Simulation summary

We ran PBE on LaCrGe3 (lanthanum chromium germanide) (P63/mmc) (spins alternating (0001) planes) and found that its electronic density of states near the Fermi level (within about 0.2 eV) is 0.620 states/eV per atom, its maximum local spin moment is 1.845 μ_B and its energy relative to the FM-initialized state is 88.46 meV per Cr atom. As measured, LaCrGe3 (hexagonal perovskite, P63/mmc) has an ordered moment of 1.4 μB (for Cr, 5 K, neutron powder diffraction).
When titanium disulfide (TiS2) (P-3m1) (-2.4% uniaxial strain along [1-100]) is calculated with AM05, the electronic density of states near the Fermi level (within about 0.2 eV) is 0.206 states/eV per atom and the average band velocity magnitude at E_F is 3.761 10⁵ m/s.
When CuMoN2 (copper molybdenum nitride) (P63/mmc) is calculated with PBEsol (remark: doubtful), the electronic density of states near the Fermi level (within about 0.2 eV) is 0.664 states/eV per atom.
We ran PBE on the Sc-Y compound ScY (R-3m) (remark: doubtful) and found that its electronic density of states near the Fermi level (within about 0.2 eV) is 1.736 states/eV per atom.
We ran PBE on ordered W0.5Mo0.5N (Pmm2) (-1% biaxial strain in the (010) plane) and found that its electronic density of states near the Fermi level (within about 0.2 eV) is 0.493 states/eV per atom, its average band velocity magnitude at E_F is 5.791 10⁵ m/s, its strain energy E_s is 4.072 meV per atom and its mean in-plane normal stress in the tension-positive convention is -6.596 GPa.
We ran LAK on the Ag-Cu-Ni-Sn compound Ag2Cu3NiSn2 (Amm2) and found that its electronic density of states near the Fermi level (within about 0.2 eV) is 0.371 states/eV per atom.
We ran PBEsol on ordered Mo0.875W0.125 (Im-3m) (-2% uniaxial strain along [001]) (remark: doubtful) and found that its electronic density of states near the Fermi level (within about 0.2 eV) is 0.558 states/eV per atom.
When L12 Ni3Cu (at 6 GPa) is calculated with r2SCAN (remark: doubtful), the electronic density of states near the Fermi level (within about 0.2 eV) is 0.867 states/eV per atom and the spin polarization near the Fermi level is -63.81 %.